Simulation summary

monoclinic Li₃Ni₂SbO₆ in C2/m, No. 12
functional: AM05
net magnetization: 0.33 Bohr magnetons per atom

rhombohedral CrHfCN in R3m, No. 160
functional: PBEsol
remark: not the ground state
formation energy from the elements: -0.84 eV atom⁻¹

Cu2ZnSnO4 in P-3m1, at 8 GPa
functional: LDA
unit-cell edge length a: 3.107 Å
lattice constant c: 11.36 Å
density: 6.561 g/cm³
mean nearest-neighbour distance: 1.846 Å
d_min(Sn–first shell): 2.125 Å
largest Sn–ligand distance in the first coordination shell: 2.125 Å

CaH2 in Fm-3m, at 1.5 GPa
functional: PET-OMat-S+D3(BJ) (machine-learned potential)
minimum optical phonon frequency ω_min at the Γ point (imaginary modes negative): 751.6 cm-1

In4P3As in Cm, +1% biaxial strain in the (001) plane
functional: r2SCAN
largest In–ligand distance in the first coordination shell: 2.641 Å
(001) out-of-plane strain: -0.857 %

orthorhombic Nb₂O₅ in Pmmn, No. 59, uniaxial strain ε = -2% along [001]
functional: PBEsol
strain energy Es: 4.527 meV/atom
uniaxial stress (tension positive): -5.547 GPa

monoclinic InGaAlN₃ in Cm, No. 8, +2.4% (010) biaxial strain
functional: PBE
me*: 0.13 m0

hexagonal ZrSiC₂ in P6₃mc, No. 186, +2.4% equibiaxial strain in (0001), other strain components zero
functional: HSEsol
calculated Eg^dir: 1.653 eV

HfZrGe2O8 in C222
functional: PBE
density: 5.894 g/cm³
mean nearest-neighbour distance: 1.951 Å
unit-cell edge length a: 5.455 Å
lattice parameter b: 10.28 Å
lattice constant c: 5.455 Å
average nearest-neighbor distance at the 6-coordinate Ge site: 1.949 Å

orthorhombic WMo in Imma, No. 74
functional: PET-MAD-S 1.6 (machine-learned potential)
formation energy from the elements: -0.01 eV atom⁻¹

monoclinic K₂SnBr₆
functional: r2SCAN
formation energy from the elements: -1.49 eV atom⁻¹
lab value: formation enthalpy -1214 kJ/mol, or -1.398 eV per atom (at 298 K, by solution calorimetry)

monoclinic HfTi₂Nb₃C₅N in Cm, No. 8
functional: PBEsol
V/N: 10.8 Å^3/atom

bcc In
functional: MACE-MPA-0 (machine-learned potential)
V/N: 27.5 Å^3/atom
lab value: In (I4/mmm): volume 25.49 Å³/atom (diffraction)

tetragonal Sr₂ZrHfO₆ in P4mm, No. 99
functional: PBEsol
formation energy from the elements: -3.59 eV atom⁻¹

tetragonal Nb₂Se₅ in I4/mmm, No. 139, at 4 gigapascals
functional: RPBE
V/N: 37.2 Å^3/atom

trigonal WNbC in P3m1, No. 156, same cell size and shape as TaNbC
functional: AM05
density of states within about 0.2 eV of the Fermi energy: 0.381 states/eV per atom
average band velocity magnitude at EF: 6.189 10⁵ m/s

orthorhombic Hf₃SiO₈ in Immm, No. 71, uniaxial strain ε = -1.6% along [010]
functional: SevenNet-0 (machine-learned potential)
strain energy Es: 3.651 meV/atom
uniaxial stress (tension positive): -6.478 GPa

hexagonal MoSeS in P6̄m2, No. 187
functional: PET-MAD-S 1.6+D3(BJ) (machine-learned potential)
V/N: 19.2 Å^3/atom

rhombohedral Co₃In₂ in R3̄m, No. 166
functional: PBE
density: 8.706 g/cm³
mean nearest-neighbour distance: 2.533 Å
unit-cell edge length a: 5.267 Å
lattice constant c: 19.36 Å
average nearest-neighbor distance at the 11-coordinate Co site: 2.633 Å

trigonal In₂GaN₃ in P3m1, No. 156
functional: r2SCAN
density: 6.662 g/cm³
mean nearest-neighbour distance: 2.057 Å
unit-cell edge length a: 3.414 Å
lattice constant c: 16.85 Å
average nearest-neighbor distance at the 4-coordinate N site: 2.098 Å

monoclinic Zr₂N₂O in P2₁/m, No. 11, P1̄ before relaxation
functional: PBE
shortest Zr nearest-neighbor distance: 2.020 Å

orthorhombic NbTi₃C₄ in Pmmm, No. 47, +2.4% equibiaxial strain in (001), other strain components zero
functional: AM05
calculated E_gap: 0.00 eV

α-B₆O
functional: PBEsol+D3(BJ)
calculated E_gap: 1.88 eV

monoclinic Ga₂AlBN₄ in Pm, No. 6, -3% equibiaxial strain in (001), other strain components zero
functional: SevenNet-0 (machine-learned potential)
strain energy Es: 28.97 meV/atom
average in-plane normal stress (+ tensile, − compressive): -16.67 GPa

Sr3MgNb2O9 in P-3m1, +0.5% uniaxial strain along [11-20]
functional: PBE
strain energy Es: 0.213 meV/atom
uniaxial stress (tension positive): 1.007 GPa

cubic Mg₄SnSiO₈ in F4̄3m, No. 216
functional: PBE
minimum optical phonon frequency ω_min at the Γ point (imaginary modes negative): 160.6 cm-1
direction-averaged optical dielectric constant: 3.385
isotropically averaged refractive index n(λ → ∞): 1.840
birefringence Δn (ne − no): 0.000

CrFeN2 in P-4m2
functional: PBEsol
net magnetization: 0.12 Bohr magnetons per atom

LaNaTa2O7 in I-4m2
functional: PBE
V/N: 15.1 Å^3/atom

monoclinic CuIn₄ in C2/m, No. 12
functional: RPBE
remark: doubtful: it includes the strain energy of another functional's geometry
formation energy from the elements: 0.11 eV atom⁻¹

cubic Mg₃Bi in Pm3̄m, No. 221, same cell size and shape as Mg₃Sb
functional: LDA (VWN)
density of states within about 0.2 eV of the Fermi energy: 0.367 states/eV per atom

cubic InTe in Fm3̄m, No. 225, -3.6% equibiaxial strain in (001), other strain components zero
functional: PBEsol
mean nearest-neighbour distance: 2.970 Å
d_min(In–first shell): 2.970 Å
largest In–ligand distance in the first coordination shell: 3.081 Å

trigonal InAlSb₂ in P3m1, No. 156
functional: PBE
formation energy from the elements: -0.12 eV atom⁻¹